Calculated properties

At the r2SCAN level, In₆GaAlN₈ (space group P3m1, No. 156) (+2.4% (0001) biaxial strain, out-of-plane dimension fixed) shows an electron effective mass m* of 0.06 m0. According to LDA, beryllium selenide (space group P6₃/mmc, No. 194) (external pressure of 8 GPa) has a hole effective mass (harmonic mean over directions) of 0.398 m0. At the PET-OMAD-S+D3(BJ) (machine-learned potential) level, hexaiodobenzene (C₆I₆) shows a V/N of 22.4 Å^3/atom. Experiment gives C6I6 (P21/c) a volume of 25.07 Å³/atom (100 K, diffraction). At the PBEsol level, MgZnO₂ (space group C2/m, No. 12) ((001)-plane biaxial strain: -3%) shows a theoretical energy gap of 2.23 eV. Experiment gives MgZnO2 (alloy, P63mc) a band gap of 4.5 eV (film).